K4UO2(CO3)3 (C2/c): theory against experiment

Density: expt.: 3.531 g/cm³ (agricolaite, calculated from X-ray cell, X-ray density) | calculated: HSE 3.42 g/cm³; r²SCAN 3.51 g/cm³
Volume: expt.: 15.11 Å³/atom (diffraction); 15.06 Å³/atom (diffraction); 15.09 Å³/atom (diffraction) | calculated: r²SCAN 15.1 Å³/atom; HSE 15.52 Å³/atom